With DFT-PBEsol, we obtain for rhombohedral In5GaAlN7 (indium gallium aluminum nitride) (space group R3m, No. 160) (-0.5% uniaxial strain along [0001]) a computed electronic band gap of 0.65 eV.
With DFT-PBEsol, we obtain for orthorhombic Lu2Co3NiSi4 (lutetium cobalt nickel silicide) (space group I212121, No. 24) a volume of 13.8 Å³ per atom.
With DFT (r2SCAN), we obtain for tetragonal Co5Cu4 intermetallic (space group I4/mmm, No. 139) a 589 nm reflectivity of 63.35 %, an optical constant n at 589 nm of 2.217, a k at 589 nm of 3.721, an optical constant n at 193 nm of 1.471 and a k at 193 nm of 1.773.
With AM05, we obtain for monoclinic BaVAs2O8 (space group C2/m, No. 12) (at 15 GPa) a computed electronic band gap of 0.00 eV.
Calculations on HgCdSeTe (space group Pmm2) (Pmm2 order with 67% unlike pairs) with PBE0-1/3 yield a computed electronic band gap of 1.53 eV.
With MACE-MPA-0 (machine-learned potential), we obtain for trigonal Hf3Ta2TiN6 (hafnium tantalum titanium nitride) (space group P3m1, No. 156) a lowest optical-branch frequency at the BZ center (negative for an imaginary mode) of 58.63 cm⁻¹.
With PBEsol+DMFT, we obtain for HfPdSb (space group P-62m) a maximum long-time d-shell magnetic moment in the paramagnetic phase of 0.000 μB, a largest instantaneous d-shell magnetic moment of 0.706 μB and a mass enhancement m*/m of 1.005.
With GLLB-SC, we obtain for trigonal InGa3Al4N8 (indium gallium aluminum nitride) (space group P3m1, No. 156) (at 6 GPa) a computed direct gap E_g,dir of 2.688 eV.
With PET-OMAD-S (machine-learned potential), we obtain for triclinic Zn2SnPbAs2Sb2 (space group P1, No. 1) a G_H of 19.13 GPa, a VRH Young's modulus of 50.60 GPa, a maximum phonon frequency at Γ (simulation cell) of 238.4 cm⁻¹, an energy difference ΔE with respect to the C2 ordered configuration of 12.84 meV per atom, a ν_H of 0.323 and a longitudinal wave velocity of the polycrystalline aggregate of 3.437 km s⁻¹.
With r2SCAN+D3(BJ), we obtain for hexagonal NbW3S4Se4 (space group P-6m2, No. 187) a calculated density of 7.734 g/cm³, a mean nearest-neighbour distance of 2.474 angstrom, an a-axis length of 3.267 angstrom, a lattice constant c of 25.28 angstrom and a mean distance between the tungsten site and the 6 closest atoms of 2.459 angstrom.
With DFT (r2SCAN), we obtain for monoclinic PdPt4 intermetallic (space group C2/m, No. 12) (at 4 GPa) a density of electronic states g(E) within roughly 0.2 eV on either side of the Fermi level of 1.758 states/eV per atom.
Calculations on orthorhombic HfNi2Ru4Zn intermetallic (space group Amm2, No. 38) (-2.25% biaxial strain in the (001) plane) with hybrid DFT (HSE06) yield a volume of 13.4 Å³ per atom.
Calculations on UCoGa5 (space group P4/mmm) (+3% uniaxial strain along [001], other dimensions held) with WC yield a density of electronic states g(E) within roughly 0.2 eV on either side of the Fermi level of 0.778 states/eV per atom.
Calculations on triclinic C12H12N2Te2 (space group P-1, No. 2) (at 2 GPa) with r2SCAN+D3(BJ) yield a volume of 10.0 Å³ per atom. Measurements on C12H12N2Te2 (P-1) at ambient pressure find a volume of 11.63 Å³/atom (93 K, diffraction).
With M06-HF, we obtain for triclinic CuAg3Hg2Si2S8 (space group P1, No. 1) (at 1.5 GPa) a computed direct gap E_g,dir of 7.053 eV.
With DFT-PBEsol, we obtain for Ta11W (space group Cmmm) (+4.5% biaxial strain in the (001) plane) a density of electronic states g(E) within roughly 0.4 eV on either side of the Fermi level of 1.240 states/eV per atom, a strain energy E_s of 49.36 meV per atom and a mean biaxial stress (tension positive) of 8.450 GPa.
Calculations on orthorhombic ScBiO4 (scandium bismuth oxide) (space group Cmmm, No. 65) (at 2 GPa) with GLLB-SC yield a harmonic mean of the directional hole effective masses of 2.055 mₑ.
Calculations on ilmenite-type LN with DFT (r2SCAN) yield a volume of 11.1 Å³ per atom. In experiments on it, the volume is 11.26 Å³/atom (diffraction).
With hybrid DFT (HSE06), we obtain for ilmenite-type ZnGeO3 (space group R-3) (+3% shear strain between [1-100] and [0001]) a computed electronic band gap of 4.41 eV.
Calculations on V7Ru (space group I4/mmm) (-3% uniaxial strain along [001]) with DFT (r2SCAN) yield a density of electronic states g(E) within roughly 0.2 eV on either side of the Fermi level of 1.008 states/eV per atom, a strain energy E_s of 8.586 meV per atom and a uniaxial stress (tension positive) of -7.117 GPa.
Calculations on post-aragonite calcium carbonate (space group Pmmn, No. 59) (at 4 GPa) with DD-RSH-CAM yield a computed direct gap E_g,dir of 8.824 eV.
Calculations on trigonal Li2ThAs2 (lithium thorium arsenide) (space group P-3m1, No. 164) with DFT-PBEsol yield a computed direct gap E_g,dir of 1.256 eV.
Calculations on tetragonal HgS (mercuric sulfide) (space group I-4m2, No. 119) with DFT-PBEsol yield a bulk elastic modulus of 60 GPa. When HgS (phase not stated) is measured, the bulk modulus is 68.6 GPa.
With DFT-PBEsol, we obtain for tetragonal MgMnCu2N (magnesium manganese copper nitride) (space group P4/mmm, No. 123) a formation energy per atom of 0.02 eV/atom.